Computed values

Mg2NbN3 in #15 was studied in r2SCAN, where its cell volume per atom equals 12.3 Å³/atom.
In the lab, Ti2Sn (P63/mmc) shows a volume of 17.81 Å³/atom (diffraction). Ti2Sn in #194 was studied in r²SCAN+rVV10, where its cell volume per atom equals 18.0 Å³/atom.
Within r2SCAN, DyAuIn2 in #139 is found to have a cell volume per atom of 22.8 Å³/atom.
Within r²SCANh, NaAu3O4 in #14 is found to have a cell volume per atom of 14.2 Å³/atom.
Ba2GeP2 in P21/c was studied in r2SCAN, where its cell volume per atom equals 30.0 Å³/atom.
Within r2SCAN, CeNiIn in #189 is found to have a cell volume per atom of 21.1 Å³/atom.
As measured, BaZnGaF7 (P21/c) has a volume of 13.11 Å³/atom (295 K, diffraction). Within r²SCAN0, BaZnGaF7 in #14 is found to have a cell volume per atom of 12.9 Å³/atom.
Ti3Bi in P63/mmc (no spin) was studied in r2SCAN, where its cell volume per atom equals 18.5 Å³/atom.
In the lab, Bi2Te2S (R-3m) shows a volume of 32.48 Å³/atom (diffraction). tetradymite (Bi2Te2S) was studied in r²SCAN+D4, where its cell volume per atom equals 32.3 Å³/atom.
In experiments on ScPtSn (P-62c), the volume is 19.13 Å³/atom (diffraction). Within PBEsol, ScPtSn in #190 is found to have a cell volume per atom of 19.0 Å³/atom.
Within r2SCAN, Cu2ZnSiSe3S in #8 is found to have a cell volume per atom of 20.3 Å³/atom.
Within r2SCAN, La5NiPb3 in #193 is found to have a cell volume per atom of 32.2 Å³/atom.
Na2HgGeTe4 in #82 was studied in HSEsol, where its cell volume per atom equals 35.1 Å³/atom.
Sr2Pd2Ge in #43 was studied in r2SCAN, where its cell volume per atom equals 23.9 Å³/atom.
FeCo4Al3 in #123 was studied in r2SCAN, where its cell volume per atom equals 11.4 Å³/atom.
Within r²SCAN+rVV10, SnTe5 in #10 is found to have a cell volume per atom of 32.2 Å³/atom.
Within vdW-DF-cx, Ca3ZnAl in #63 is found to have a cell volume per atom of 29.4 Å³/atom.
When La2O2S (P-3m1) is measured, the volume is 19.70 Å³/atom (diffraction). Within HSE06, hexagonal lanthanum oxysulfide is found to have a cell volume per atom of 19.7 Å³/atom.
Within r2SCAN, AgIn3P2Se2 in P-4m2 is found to have a cell volume per atom of 26.9 Å³/atom.
Sc2ZnN in P63/mmc was studied in r2SCAN, where its cell volume per atom equals 15.8 Å³/atom.
As measured, ThOTe (P4/nmm) has a volume of 21.47 Å³/atom (diffraction). ThOTe (thorium oxytelluride) in #129 was studied in HSEsol, where its cell volume per atom equals 21.0 Å³/atom.
LaRhTeO6 in #163 was studied in r²SCAN+rVV10, where its cell volume per atom equals 13.6 Å³/atom.
Within HSE06, Mg4CdTe5 in #156 is found to have a cell volume per atom of 34.1 Å³/atom.
In experiments on HfO2 (P21/c), the volume is 11.53 Å³/atom (diffraction). HfO2 (hafnia) in #137 was studied in r²SCAN+rVV10, where its cell volume per atom equals 11.0 Å³/atom.
Sc4N3 in #166 was studied in r2SCAN, where its cell volume per atom equals 13.4 Å³/atom.
Cs2HgSiTe4 in #121 was studied in r²SCANh, where its cell volume per atom equals 39.1 Å³/atom.
Measurements on MgSiO3 (Pbca) find a volume of 10.42 Å³/atom (diffraction). MgSiO3 in P-1 was studied in r2SCAN, where its cell volume per atom equals 10.9 Å³/atom.
Within r2SCAN, MgHg4Te5 in #82 is found to have a cell volume per atom of 35.0 Å³/atom.
In the lab, RbPSe3 (P3121) shows a volume of 29.22 Å³/atom (100 K, diffraction). RbPSe3 in #152 was studied in r²SCAN+rVV10, where its cell volume per atom equals 29.7 Å³/atom.
Sc2Mg2Hf in #139 was studied in r2SCAN, where its cell volume per atom equals 23.1 Å³/atom.
Within r²SCAN+rVV10, Ba4SrO5 in #166 is found to have a cell volume per atom of 20.2 Å³/atom.
When Ba2BiSbO6 (R-3) is measured, the volume is 15.66 Å³/atom (diffraction). Within r²SCANh, Ba2BiSbO6 in #148 is found to have a cell volume per atom of 15.6 Å³/atom.